How well do first-principles methods describe C6H4B2O4 (Pbca)?

Volume
- calculated, r2SCAN+rVV10: 9.86 Å³/atom
- experiment: 10.49 Å³/atom (150 K, diffraction)